HSE run on AgCsICl in Cmc21 finished: calculated direct band gap = 3.61 eV, calculated Eg (with SOC) = 3.48 eV
r²SCAN run on Ni3Bi4Se3 in R-3m finished: vF (rms) = 4.44 10⁵ m/s, intermediate plasma frequency ωp normalized to the smallest ωp = 1.2
r²SCAN run on ThCr2Si2-type Ir2YSi2 finished: average volume per atom = 16.4 Å^3/atom [experiment: Ir2YSi2 (P4/nmm): volume = 16.12 Å³/atom (293 K, diffraction)]
r2SCAN+rVV10 run on YAlSi in P-6m2 finished: average volume per atom = 19.9 Å^3/atom [experiment: YAlSi (Cmcm): volume = 19.57 Å³/atom (diffraction)]